Simulation summary

With MACE-MPA-0 (machine-learned potential), we obtain for ordered InGa0.5Al0.5S3 (space group Cm) (remark: without LO-TO splitting) a top zone-centre optical mode of 357 cm^-1.
Calculations on Sb2Se2Te (space group R-3m) (biaxial ε∥ = +1%, (0001) plane) with PBE+D3(BJ) (remark: without LO-TO splitting) yield a top zone-centre optical mode of 188 cm^-1.
With r²SCAN, we obtain for InCu7O4 (space group C2/m) (biaxial ε∥ = -2%, (001) plane) (remark: without LO-TO splitting) a top zone-centre optical mode of 665 cm^-1.
With rigid-ion Morse (force field), we obtain for ordered Sn0.75Ge0.25O2 (space group Cmmm) (remark: without LO-TO splitting) a top zone-centre optical mode of 890 cm^-1.
With PBEsol, we obtain for RuGe (space group Pm-3m) (under uniaxial strain of +2.4% in the [001] direction, other dimensions fixed) (remark: without LO-TO splitting) a top zone-centre optical mode of 158 cm^-1.
With PET-MAD-S 1.6 (machine-learned potential), we obtain for TiMoCSi (space group R3m) (remark: without LO-TO splitting) a top zone-centre optical mode of 629 cm^-1.
With MACE-MPA-0 (machine-learned potential), we obtain for VWSe4 (space group Cmmm) (remark: without LO-TO splitting) a top zone-centre optical mode of 230 cm^-1.
With PBE, we obtain for ordered GaP0.25As0.5Sb0.25 (space group Pm) (remark: without LO-TO splitting) a top zone-centre optical mode of 320 cm^-1.
In experiments on GaN (F-43m), the highest zone-centre phonon is 552 cm⁻¹. Calculations on zinc-blende gallium mononitride (space group F-43m) with PBE (remark: without LO-TO splitting) yield a top zone-centre optical mode of 517 cm^-1.
Calculations on HfTiO4 (space group I-4m2) with SevenNet-l3i5 (machine-learned potential) (remark: without LO-TO splitting) yield a top zone-centre optical mode of 646 cm^-1.
Calculations on NaMgAlS3 (space group C2/c) with MACE-MPA-0 (machine-learned potential) (remark: without LO-TO splitting) yield a top zone-centre optical mode of 522 cm^-1.
Experimentally, NaBr (Fm-3m) has a highest zone-centre phonon of 135 cm⁻¹ (film, far-infrared transmission). With PBEsol, we obtain for rock-salt NaBr (space group Fm-3m) (remark: without LO-TO splitting) a top zone-centre optical mode of 137 cm^-1.
Calculations on Sr2ScTaO6 (space group Pmm2) with MACE-MPA-0 (machine-learned potential) (remark: without LO-TO splitting) yield a top zone-centre optical mode of 786 cm^-1.
Calculations on BiScO3 (space group R-3c) with MACE-MPA-0 (machine-learned potential) (remark: without LO-TO splitting) yield a top zone-centre optical mode of 634 cm^-1.
With PBE, we obtain for hcp Ru (space group P63/mmc) (remark: without LO-TO splitting) a top zone-centre optical mode of 252 cm^-1.
Calculations on SrAlP (space group P4/nmm) with SevenNet-l3i5 (machine-learned potential) (remark: without LO-TO splitting) yield a top zone-centre optical mode of 498 cm^-1.
When BaO (Fm-3m) is measured, the highest zone-centre phonon is 146 cm⁻¹ (infrared TO mode). With PET-MAD-S 1.6+D3(BJ) (machine-learned potential), we obtain for rock-salt BaO (space group Fm-3m) (remark: without LO-TO splitting) a top zone-centre optical mode of 125 cm^-1.
Calculations on TiTaCN (space group Cm) with PET-MAD-S 1.6 (machine-learned potential) (remark: without LO-TO splitting) yield a top zone-centre optical mode of 658 cm^-1.
Calculations on TiNbO4 (space group Cmmm) with PET-OMat-S (machine-learned potential) (remark: without LO-TO splitting) yield a top zone-centre optical mode of 635 cm^-1.
With r²SCAN, we obtain for ThPt2Si2 (space group I4/mmm) (remark: without LO-TO splitting) a top zone-centre optical mode of 413 cm^-1.
With PBE, we obtain for AlCl3 (aluminium trichloride) (space group R-3c) (remark: without LO-TO splitting) a top zone-centre optical mode of 350 cm^-1.
With PET-OMat-S (machine-learned potential), we obtain for GdYN2 (space group P-6m2) (external pressure of 15 GPa) (remark: without LO-TO splitting) a top zone-centre optical mode of 476 cm^-1.
With PBEsol, we obtain for PbSn3O8 (space group Cmmm) (remark: without LO-TO splitting) a top zone-centre optical mode of 707 cm^-1.
Calculations on ZrSiC2 (space group R3m) (biaxial ε∥ = +3%, (0001) plane) with PBE (remark: without LO-TO splitting) yield a top zone-centre optical mode of 734 cm^-1.